Calculated properties

HSE06@PBE run on strontium hafnium oxide (P4mm) finished: calculated E_g (direct) = 5.878 eV; vs measured: SrHfO3 (Pnma): band gap 6.1 eV (film, spectroscopic ellipsometry)
r²SCAN run on Mg3Be4STe6 (R3m) finished: electron effective mass = 0.41 m_0
r²SCAN run on InSnSb (I4mm) finished: min. optical phonon freq. at Γ (imag. as negative) = 42.21 cm^-1
PBEsol run on CsTcCl6 (R-3m) finished: density of states N(E) averaged over approximately E_F ± 0.2 eV = 1.139 states/eV per atom
r²SCAN run on VRe (P2_1/m) finished: length of lattice vector a = 2.653 angstrom, b-axis lattice constant = 4.284 angstrom, unit-cell parameter c = 4.984 angstrom, ρ = 14.15 g/cm³, mean distance to the closest neighbouring atom = 2.562 angstrom, β (conventional cell) = 100.7 °
HLE17 run on AgGaSe2O8 (C2/m), under uniaxial strain of +1.2% in the [001] direction finished: calculated bandgap = 2.5 eV
PBEsol run on Ga3AlBN5 (R3m) (remark: doubtful: the cell is unstable against strain in DFT) finished: K_0 = 208 GPa
r2SCAN+D3(BJ)-ATM run on InGa3Al2N6 (C222), biaxially strained by -3% in the (001) plane finished: average high-frequency dielectric constant = 5.218, isotropically averaged refractive index n(λ → ∞) = 2.284
HSE06 run on Na2PtC6N6 (P-31m), biaxially strained by +1% in the (0001) plane finished: calculated bandgap = 7.3 eV
r²SCAN run on SrCuO6I (P-31c) (remark: doubtful: the average over energy may be far from the value at the Fermi level itself, and can even change the other way) finished: density of states N(E) averaged over approximately E_F ± 0.4 eV = 0.551 states/eV per atom
PBEsol run on Hg2PoTe (P4/mmm), +2% uniaxial strain along [110] finished: min. optical phonon freq. at Γ (imag. as negative) = 15.39 cm^-1
HSE06+D3 run on methane (I-43m), P = 0.5 GPa (remark: without LO-TO splitting) finished: maximum zone-center phonon frequency (no LO-TO splitting) = 3173 cm^-1
vdW-DF2 run on Fe2SnSi (P4/mmm), using the Fe2GaSi cell parameters finished: calculated bandgap = 0.0 eV
r²SCAN run on Ni2Cu3Au3 (P2/m), using the Pt2Cu3Au3 cell parameters finished: magnetic moment = 0.2 μ_B/atom
LDA run on TiAlCo2 (P4/mmm) finished: magnetic moment = 0.1 μ_B/atom; vs measured: TiAlCo2 (Heusler): saturation moment per atom 0.185 μB
MACE-MPA-0 (machine-learned potential) run on BaCaCu8Sb4 (C2/m) finished: mean atomic volume = 21 Å³/atom